DFT results

rev-vdW-DF2 gives spinel CdSc2S4 a formation energy of -1.66 eV/atom.

SCAN gives monoclinic K3YF6 (remark: without LO-TO splitting) a maximum zone-center phonon frequency (no LO-TO splitting) of 470 cm-1.

r²SCAN+rVV10 gives pyrite-type MnTe2 in Pa-3 a formation energy of -0.41 eV/atom. Measurements on it find a formation enthalpy of -124.7 kJ/mol (powder, 298 K, EMF with liquid electrolyte).

rVV10 gives Mo5Ge3 in P63/mcm a cell parameter a of 7.503 Å and a unit-cell edge length c of 5.187 Å.

revTPSS predicts that NiNb2O6 in Pbcn (remark: in its own antiferromagnetic order) has a net magnetic moment μ of 0.00 μB per atom.

HSE06+D3 predicts that titanium sulfide (TiS3) in P21/m has a calculated min. direct gap of 1.10 eV. In the lab, it shows a band gap of 1.3 eV.

r2SCAN meta-GGA gives yttrium boride (YB4) in P4/mbm a formation energy of -0.66 eV/atom. Experimentally, it has a formation enthalpy of -261.7 kJ/mol (UB4 type, 298 K, reaction calorimetry with Pt).

revTPSS predicts that half-Heusler TiNiSb has a μ_spin(Ti) of 0.00 μ_B.

BLYP predicts that spinel CdCr2O4 in Fd-3m has an ε(0) of 12.5.

r²SCAN+rVV10 gives B20 RuGe in P213 an average volume per atom of 14.2 Å³ per atom.

DFT (PBEsol) predicts that fluorite-type CoSi2 in Fm-3m has a cell parameter a of 5.312 Å. When CoSi2 (Fm-3m) is measured, a = 5.376 Å (fluorite type).

LAK predicts that ErPdBi in F-43m has a G_iso of 36.3 GPa, a tensile modulus (isotropic) of 93.8 GPa, a Poisson's ratio of a randomly oriented polycrystal of 0.293, a C11 of 117 GPa, a C12 of 55.1 GPa and a C13 of 55.1 GPa. Experiment gives ErPdBi (F-43m) a Young's modulus of 110 GPa (half-Heusler, polycrystal, PEM).

PBE+D3 gives CoF2 in P42/mnm (remark: D3 may have made this false) an average volume per atom of 11.8 Å³ per atom. Experiment gives CoF2 (P42/mnm) a volume of 11.69 Å³/atom (diffraction).

DFT (PBEsol) gives ScNi in Pm-3m a cell parameter a of 3.122 Å. Experiment gives it a = 3.171 Å (polycrystal, X-ray diffraction).

r2SCAN meta-GGA gives perovskite BaZrS3 in Pnma an average volume per atom of 25.2 Å³ per atom.

MS2 predicts that hcp Tb in P63/mmc has a G_iso of 25.4 GPa, a tensile modulus (isotropic) of 63.2 GPa, a Poisson's ratio of a randomly oriented polycrystal of 0.243, a C11 of 73.1 GPa, a C12 of 20.5 GPa and a C13 of 24.0 GPa. In the lab, it shows a shear modulus of 22.9 GPa (hcp), a Young's modulus of 56 GPa, a Poisson's ratio of 0.26 (hcp), a C11 of 69.24 GPa (α, close-packed hexagonal, single crystal, 300 K), a C12 of 24.32 GPa (α, hcp, single crystal, 300 K, adiabatic) and a C13 of 21.8 GPa (hexagonal, single crystal, 298 K).

r²SCAN+D3 predicts that CaTe2O5 in P21/c has an average volume per atom of 16.6 Å³ per atom. Experimentally, it has a volume of 16.87 Å³/atom (293 K, diffraction).

B3LYP predicts that zinc oxide (ZnO) (on the r2SCAN structure) has a calculated Eg of 2.88 eV. Measurements on it find a band gap of 3.2 eV (bulk).

G0W0@r²SCAN gives rock-salt KBr (on the r2SCAN+rVV10 structure) a calculated min. direct gap of 7.62 eV. In experiments on it, the band gap is 7.4 eV (rock salt, mostly low-temperature values).

HSE06+D3 predicts that tetragonal BiOCl in P4/nmm has a calculated Eg of 3.61 eV. Measurements on BiOCl (P4/nmm) find a band gap of 3.21 eV (undoped).

vdW-DF3-opt2 predicts that gamma′-Ni3Al has a longitudinal sound speed cl of 6.41 km/s, a speed of sound (shear) of 3.44 km/s and a θ_Debye of 505 K. Experimentally, Ni3Al (Pm-3m) has a Debye temperature of 391 K (calorimetric, specific heat).

LAK predicts that iseite (Mn2Mo3O8) has a cell parameter a of 5.845 Å and a unit-cell edge length c of 10.301 Å. In the lab, Mn2Mo3O8 (P63mc) shows a = 5.795, c = 10.265 Å (12 K, X-ray powder diffraction).

vdW-DF2 gives potassium indium selenide (KInSe2) in C2/c (remark: it relaxed far from the starting structure) a formation energy of -0.95 eV/atom.

BEEF-vdW predicts that hexagonal close-packed Tm has an average volume per atom of 30.2 Å³ per atom. In experiments on it, the volume is 30.10 Å³/atom (diffraction).